DFT results

With PBE+U, we obtain for MgNi2O3 in Immm, orthorhombic a ΔHf of -1.86 eV per atom.
Calculations on W3ReO12 in P4/mmm, tetragonal with GGA-PBE yield a ΔHf of -2.04 eV per atom.
With GGA-PBE, we obtain for MgHfO3 in R3m, rhombohedral a wavenumber of the lowest-lying optical phonon at the Brillouin zone centre (negative if imaginary) of -66.59 cm⁻¹, an average electronic part of the relative permittivity of 3.894, a directionally averaged long-wavelength refractive index of 1.973 and a refractive index difference ne − no of -0.041.
With GGA-PBE, we obtain for HgIn in R-3m, rhombohedral (-2.25% biaxial strain in the (0001) plane) a lattice parameter along the a axis of 3.600 Å, a unit cell dimension c of 14.41 Å, a crystal density of 9.714 g/cm3, an average nearest-neighbor distance ⟨dNN⟩ of 3.177 Å, a min. In–1NN distance of 3.177 Å and a distance from In to its farthest first-shell neighbor of 3.177 Å. In the lab, unstrained HgIn (R-3m) shows a = 3.592, c = 13.072 Å (diffraction).